DFT results

1. MgAl₂O₄ (magnesium aluminate) [No. 63], +3.6% biaxial strain in the (001) plane: PET-MAD-S 1.6 (machine-learned potential) volume 9.0 Å³ per atom; vs expt.: unstrained MgAl2O4 (Fd-3m): volume = 9.45 Å³/atom (diffraction)
2. Cu₂GeSe₂Te [No. 44]: DFT (r2SCAN) volume 23.2 Å³ per atom